Simulation summary

compound & space group & measured & functional & result \\
\hline
Be$_2$MgN$_2$ & No. 164 & a = 2.955, c = 5.088 Å (diffraction) & DFT (PBEsol) & length of lattice vector a 2.940 Å; c-axis lattice parameter 5.066 Å; ρ 3.081 g/cm3; average nearest-neighbor distance 1.851 Å \\
Zr$_3$HfN$_4$ & No. 65 & - & DFT (PBE) & length of lattice vector a 6.482 Å; lattice parameter b 9.166 Å; c-axis lattice parameter 3.238 Å; ρ 8.773 g/cm3; average nearest-neighbor distance 2.273 Å \\